Simulation summary

As measured, In2ZnS4 ((III)a layered polytype, R3m) has a density of 4.42 g/cm³.
Q: What does r2SCAN give for In2ZnS4 [I-4, tetragonal]?
A: The density is 4.155 g/cm^3, the mean nearest-neighbour (NN) spacing is 2.385 Å, the a is 5.497 Å, the length of lattice vector c is 11.20 Å and the In-site bond length averaged over the 4 nearest neighbours is 2.478 Å.

Experiment gives GeSe (Fm-3m) a = 5.73 Å (high-temperature cubic B1). Experiment gives GeSe (orthorhombic, Pnma) a density of 5.6 g/cm³ (298 K).
Q: What does r2SCAN give for rocksalt GeSe [Fm-3m, cubic]?
A: The density is 5.684 g/cm^3, the mean nearest-neighbour (NN) spacing is 2.808 Å, the a is 5.616 Å and the Se-site bond length averaged over the 6 nearest neighbours is 2.808 Å.

Task: estimate the PBEsol result for WSe3 [P4/ncc, tetragonal].
Answer: density 6.131 g/cm^3, mean nearest-neighbour (NN) spacing 2.345 Å, a 6.169 Å, length of lattice vector c 11.98 Å and average first-shell bond length around the Se site 2.406 Å

Task: estimate the PBE result for Cd2SnTe3 [I4/mmm, tetragonal].
Answer: density 6.769 g/cm^3, mean nearest-neighbour (NN) spacing 3.063 Å, a 4.384 Å, length of lattice vector c 18.54 Å and Cd-site bond length averaged over the 6 nearest neighbours 3.091 Å

Task: estimate the LDA result for ScTaO4 [P2/c] (at 10 GPa).
Answer: density 7.512 g/cm^3, mean nearest-neighbour (NN) spacing 1.923 Å and minimum distance from Ta to any other atom 1.872 Å

Experimentally, SiC (phase not stated) has a density of 3.22 g/cm³ (298 K).
Task: estimate the PBE result for SiC [P-6m2, hexagonal].
Answer: density 3.646 g/cm^3, mean nearest-neighbour (NN) spacing 2.095 Å, a 2.861 Å, length of lattice vector c 2.575 Å and minimum distance from Si to any other atom 2.095 Å

Q: What does PBEsol give for Cs3LuH3Br3 [R3m] (at 1 GPa)?
A: The density is 4.639 g/cm^3, the mean nearest-neighbour (NN) spacing is 2.566 Å and the average first-shell bond length around the H site is 2.044 Å.

Q: What does PBEsol give for TaZrSi2 [Pmc2_1, orthorhombic]?
A: The density is 8.507 g/cm^3, the mean nearest-neighbour (NN) spacing is 2.530 Å, the a is 3.751 Å, the b is 5.120 Å, the length of lattice vector c is 6.675 Å and the Ta-site bond length averaged over the 7 nearest neighbours is 2.692 Å.

Q: What does PBE give for Ni2TeO6 [P4_2/mnm, tetragonal]?
A: The density is 6.129 g/cm^3, the mean nearest-neighbour (NN) spacing is 1.935 Å, the a is 4.520 Å, the length of lattice vector c is 9.045 Å and the Ni-site bond length averaged over the 6 nearest neighbours is 1.936 Å.

Q: What does PBEsol give for Pb3SnSe2Te2 [C2/m, monoclinic]?
A: The density is 7.916 g/cm^3, the mean nearest-neighbour (NN) spacing is 3.063 Å, the a is 14.64 Å, the b is 4.407 Å, the length of lattice vector c is 7.613 Å and the ∠(a, c) of the conventional cell is 99.82 °.

Q: What does PBEsol give for Sn2V [P6_222, hexagonal]?
A: The density is 8.376 g/cm^3, the mean nearest-neighbour (NN) spacing is 2.850 Å, the a is 5.213 Å, the length of lattice vector c is 7.288 Å and the Sn-site bond length averaged over the 10 nearest neighbours is 2.950 Å.

Q: What does PBEsol give for Al7Zr10 [P-31m, trigonal]?
A: The density is 5.378 g/cm^3, the mean nearest-neighbour (NN) spacing is 2.803 Å, the a is 8.297 Å, the length of lattice vector c is 5.704 Å and the average first-shell bond length around the Al site is 3.046 Å.

Task: estimate the PBE result for Sc3InN4 [Pmm2, orthorhombic].
Answer: density 4.557 g/cm^3, mean nearest-neighbour (NN) spacing 2.148 Å, a 3.744 Å, b 4.577 Å, length of lattice vector c 6.501 Å and Sc-site bond length averaged over the 4 nearest neighbours 2.184 Å

Task: estimate the PBEsol result for W3VCN3 [Cm, monoclinic].
Answer: density 12.44 g/cm^3, mean nearest-neighbour (NN) spacing 1.970 Å, a 11.94 Å, b 2.948 Å, length of lattice vector c 5.097 Å and ∠(a, c) of the conventional cell 102.4 °

Experiment gives Y (P63/mmc) a density of 4.5 g/cm³ (hexagonal) and a = 3.648, c = 5.732 Å (α, 298 K).
Q: What does r2SCAN give for hexagonal close-packed Y?
A: The density is 4.408 g/cm^3, the mean nearest-neighbour (NN) spacing is 3.554 Å, the a is 3.686 Å, the length of lattice vector c is 5.694 Å and the Y-site bond length averaged over the 12 nearest neighbours is 3.620 Å.

In experiments on SnTe (Fm-3m), the density is 6.45 g/cm³ (298 K) and a = 6.313 Å (fcc, 298 K).
Q: What does rev-vdW-DF2 give for rocksalt SnTe?
A: The density is 6.331 g/cm^3, the mean nearest-neighbour (NN) spacing is 3.185 Å, the a is 6.369 Å and the minimum distance from Sn to any other atom is 3.185 Å.

Q: What does r2SCAN give for NaAsF6 [R-3]?
A: The density is 3.602 g/cm^3, the mean nearest-neighbour (NN) spacing is 1.856 Å, the a is 7.155 Å, the length of lattice vector c is 6.610 Å and the Na-site bond length averaged over the 12 nearest neighbours is 2.718 Å.

Task: estimate the PBEsol result for Mn2CaS3 [P-3m1, trigonal].
Answer: density 3.750 g/cm^3, mean nearest-neighbour (NN) spacing 2.591 Å, a 3.729 Å, length of lattice vector c 9.048 Å and S-site bond length averaged over the 6 nearest neighbours 2.632 Å

Task: estimate the rev-vdW-DF2 result for Pb4Se3Te [P4mm, tetragonal].
Answer: density 8.050 g/cm^3, mean nearest-neighbour (NN) spacing 3.050 Å, a 4.426 Å, length of lattice vector c 12.57 Å and Pb-site bond length averaged over the 3 nearest neighbours 3.102 Å

Experiment gives SnAgLi2 (F-43m) a = 6.552 Å (diffraction).
Task: estimate the PBE result for SnAgLi2 [F-43m, cubic].
Answer: density 5.617 g/cm^3, mean nearest-neighbour (NN) spacing 2.847 Å, a 6.576 Å and Sn-site bond length averaged over the 8 nearest neighbours 2.847 Å

Task: estimate the r2SCAN result for LaCsSb2O7 [P4/mmm, tetragonal].
Answer: density 5.983 g/cm^3, mean nearest-neighbour (NN) spacing 2.131 Å, a 3.934 Å, length of lattice vector c 11.25 Å and Sb-site bond length averaged over the 5 nearest neighbours 1.988 Å

Q: What does PBE give for IrMgBa2O6 [Fm-3m, cubic]?
A: The density is 7.157 g/cm^3, the mean nearest-neighbour (NN) spacing is 2.163 Å, the a is 8.168 Å and the Mg-site bond length averaged over the 6 nearest neighbours is 2.123 Å.

In experiments on TiMgO3 (hexagonal, R-3), the density is 3.91 g/cm³.
Task: estimate the PBEsol result for cubic perovskite TiMgO3.
Answer: density 3.614 g/cm^3, mean nearest-neighbour (NN) spacing 2.062 Å, a 3.808 Å and Mg-site bond length averaged over the 12 nearest neighbours 2.693 Å

Task: estimate the PBEsol result for PdTiCu2 [P4/mmm, tetragonal].
Answer: density 8.678 g/cm^3, a 3.737 Å, length of lattice vector c 3.854 Å and Ti-site bond length averaged over the 14 nearest neighbours 2.823 Å

When GeTe (Fm-3m) is measured, the density is 6.16 g/cm³ (cubic, 298 K) and a = 6.01 Å (rocksalt).
Task: estimate the PBEsol result for cubic GeTe.
Answer: density 6.463 g/cm^3, mean nearest-neighbour (NN) spacing 2.952 Å, a 5.904 Å and Te-site bond length averaged over the 6 nearest neighbours 2.952 Å

Q: What does PBE give for Sr2HfPbO6 [I4/m]?
A: The density is 7.495 g/cm^3, the mean nearest-neighbour (NN) spacing is 2.196 Å, the a is 5.856 Å, the length of lattice vector c is 8.487 Å and the Pb-site bond length averaged over the 6 nearest neighbours is 2.184 Å.

Q: What does PBE give for OsZnSr2O6 [P4/mmm, tetragonal]?
A: The density is 6.697 g/cm^3, the mean nearest-neighbour (NN) spacing is 2.108 Å, the a is 5.798 Å, the length of lattice vector c is 3.885 Å and the Zn-site bond length averaged over the 6 nearest neighbours is 2.101 Å.

When HgTe (F-43m) is measured, the density is 8.079 g/cm³ (single crystal, 290 K).
Q: What does PBE+D3(BJ) give for cinnabar-type HgTe?
A: The density is 9.010 g/cm^3, the mean nearest-neighbour (NN) spacing is 2.761 Å, the a is 4.523 Å, the length of lattice vector c is 10.24 Å and the Te-site bond length averaged over the 2 nearest neighbours is 2.761 Å.

Q: What does PBE give for Cd4CuAuLi2 [R3m, rhombohedral]?
A: The density is 8.375 g/cm^3, the mean nearest-neighbour (NN) spacing is 2.773 Å, the a is 4.662 Å, the length of lattice vector c is 22.88 Å and the Cu-site bond length averaged over the 14 nearest neighbours is 3.042 Å.

Task: estimate the PBE result for SnGeTe4 [Cmmm].
Answer: density 5.732 g/cm^3, mean nearest-neighbour (NN) spacing 2.866 Å, a 9.544 Å, b 9.713 Å, length of lattice vector c 4.386 Å and Te-site bond length averaged over the 3 nearest neighbours 2.906 Å

Q: What does PBEsol give for SnNbSr2O6 [P4/mmm, tetragonal]?
A: The density is 6.050 g/cm^3, the mean nearest-neighbour (NN) spacing is 2.184 Å, the a is 5.731 Å, the length of lattice vector c is 4.034 Å and the Nb-site bond length averaged over the 6 nearest neighbours is 2.015 Å.

Q: What does PBEsol give for RhRu3 [Pm-3m, cubic] (under biaxial strain of +3% in the (110) plane)?
A: The density is 12.05 g/cm^3, the mean nearest-neighbour (NN) spacing is 2.626 Å, the distance from ruthenium to the closest atom in its first coordination shell is 2.626 Å, the longest Ru bond length in the first coordination shell is 2.745 Å and the out-of-plane strain ε⊥ for the (110) orientation is -1.459 %.